Computed values

Q: What does DFT (PBE) give for FeCo3S8 (iron cobalt sulfide) in R-3, #148?
A: The net magnetization is 0.23 μB/atom.

Task: estimate the DFT (r2SCAN) result for a 2D sheet of Ga2TeSe.
Answer: frequency of the lowest Γ-point optical mode (negative values denote imaginary frequencies) 51.79 cm-1

Task: estimate the DFT (PBEsol) result for SbAs in R3m.
Answer: atomic volume 24.9 Å³/atom
Experiment gives SbAs (R-3m) a volume of 25.35 Å³/atom (diffraction).

Q: What does SevenNet-0 (machine-learned potential) give for Hf2TiCN2 in P-3m1, #164?
A: The atomic volume is 11.3 Å³/atom.